Simulation summary

PBEsol gives NbIr3 in Pm-3m a volume per atom of 14.6 Å3/atom. Experimentally, it has a volume of 14.75 Å³/atom (diffraction).
rSCAN predicts that HfSiC2 in P3m1 (uniaxial [1-100] strain of +3%) has a volume per atom of 13.2 Å3/atom.
PBEsol gives D022 TaGa3 a volume per atom of 15.4 Å3/atom. In the lab, TaGa3 (I4/mmm) shows a volume of 16.05 Å³/atom (diffraction).
PET-OMAD-S (machine-learned potential) predicts that CoOs3Al4 in Im-3m has a volume per atom of 13.0 Å3/atom.
MACE-MPA-0 (machine-learned potential) predicts that ordered Ge0.25Si0.75 in P-4m2 (biaxial ε∥ = -2.4%, (001) plane) has a volume per atom of 20.5 Å3/atom.
SevenNet-l3i5 (machine-learned potential) gives Ir3Sn2S2 in R-3m a volume per atom of 18.5 Å3/atom.
PBEsol predicts that IrO2 in P42/mnm (at 3 GPa) has a volume per atom of 10.5 Å3/atom. In the lab, IrO2 (P42/mnm) at ambient pressure shows a volume of 10.68 Å³/atom (diffraction).
TPSS predicts that ordered Si0.5Sn0.5 in P-6m2 (biaxial ε∥ = -0.8%, (0001) plane) has a volume per atom of 27.3 Å3/atom.
PBEsol predicts that B3 BeS (under 6 GPa) has a volume per atom of 13.5 Å3/atom.
PET-OMat-S (machine-learned potential) predicts that ordered Ta0.5Nb0.5Co3 in P-6m2 has a volume per atom of 12.0 Å3/atom.
MACE-MPA-0 (machine-learned potential) predicts that PdRh3 in Pm-3m has a volume per atom of 14.4 Å3/atom.
rev-vdW-DF2 gives Pd2Cd3 in P-3m1 a volume per atom of 20.1 Å3/atom.
PET-OMAD-S (machine-learned potential) gives Al in Fm-3m a volume per atom of 16.2 Å3/atom. In the lab, it shows a volume of 16.60 Å³/atom (diffraction).
r2SCAN gives alpha-ThSi2-type CaSi2 a volume per atom of 20.4 Å3/atom. In the lab, CaSi2 (P-3m1) shows a volume of 22.25 Å³/atom (diffraction).
PET-MAD-S 1.6 (machine-learned potential) gives GeC in R-3m (uniaxial [1-100] strain of +2%) a volume per atom of 12.4 Å3/atom.
PBE predicts that antifluorite Rb2S has a volume per atom of 40.1 Å3/atom. In experiments on it, the volume is 37.31 Å³/atom (diffraction).
PET-OMAD-S (machine-learned potential) predicts that LaIn3 in Pm-3m (uniaxial [110] strain of +3%) has a volume per atom of 26.3 Å3/atom.
MACE-MPA-0 (machine-learned potential) predicts that LiAuGe in P63/mmc has a volume per atom of 17.0 Å3/atom.
SevenNet-l3i5 (machine-learned potential) predicts that Cu3Au-type PtCu3 (biaxial ε∥ = +0.75%, (111) plane) has a volume per atom of 13.0 Å3/atom.
PBEsol predicts that SrMg2Sb2 in P-3m1 has a volume per atom of 29.7 Å3/atom. In experiments on it, the volume is 29.96 Å³/atom (diffraction).
PBE predicts that IrPd in P4/mmm has a volume per atom of 14.8 Å3/atom.
LDA gives NaNCO in R3m (biaxial ε∥ = -1.2%, (0001) plane) a volume per atom of 12.7 Å3/atom. Experiment gives unstrained NaNCO (R3m) a volume of 13.93 Å³/atom (diffraction).
PET-OMAD-S (machine-learned potential) gives BeZn2S3 in P3m1 a volume per atom of 17.5 Å3/atom.
PBE gives CsCl-type TaMo a volume per atom of 16.9 Å3/atom.
PBEsol gives TiInN2 in P4/nmm (superlattice with a 2 + 2 repeat) a volume per atom of 11.0 Å3/atom.
PBE predicts that GaIn2P3 in P3m1 has a volume per atom of 24.6 Å3/atom.
PBE gives zinc-blende HgSe in F-43m a volume per atom of 30.7 Å3/atom. When HgSe (F-43m) is measured, the volume is 27.98 Å³/atom (diffraction).
MACE-MPA-0 (machine-learned potential) gives PtCu2 in P-3m1 a volume per atom of 13.5 Å3/atom.
PBEsol gives rock-salt NaF (under 1.5 GPa) a volume per atom of 12.1 Å3/atom. In experiments on NaF (Fm-3m) at ambient pressure, the volume is 12.44 Å³/atom (303 K, diffraction).
SCAN predicts that hexagonal diamond Si in P63/mmc (+3% biaxial strain in the (0001) plane) has a volume per atom of 21.0 Å3/atom. In experiments on unstrained Si (Fd-3m), the volume is 20.02 Å³/atom (diffraction).
PBEsol predicts that zinc-blende BP in F-43m (-1% uniaxial strain along [110]) has a volume per atom of 11.5 Å3/atom. As measured, unstrained BP (F-43m) has a volume of 11.77 Å³/atom (diffraction).
PET-OMat-S (machine-learned potential) predicts that fluorite CdF2 (biaxial ε∥ = +1.5%, (001) plane) has a volume per atom of 14.1 Å3/atom. In the lab, unstrained CdF2 (Fm-3m) shows a volume of 13.03 Å³/atom (diffraction).